Measurements on LiFePO4 (Pnma) find an ordered moment of 3.93 μB (olivine, single crystal, for Fe, 10 K, single-crystal neutron diffraction). Within optB86b-vdW, alpha-LiFePO4 is found to have a spin moment at the Fe site of 3.29 Bohr magnetons.
Within AM05, olivine Cd2GeO4 is found to have a calculated minimum direct energy gap of 1.22 eV.
Experimentally, BaCuSF (P4/nmm) has a band gap of 3.2 eV (P4/nmm, 298 K, bulk, undoped). BaCuSF [P4/nmm] was studied in r²SCANh, where its calculated minimum direct energy gap equals 2.60 eV.
As measured, LaCoGe3 (I4mm) has a volume of 18.67 Å³/atom (diffraction). Within PBE+D3, LaCoGe3 [I4mm] is found to have a volume of 18.2 Å3/atom.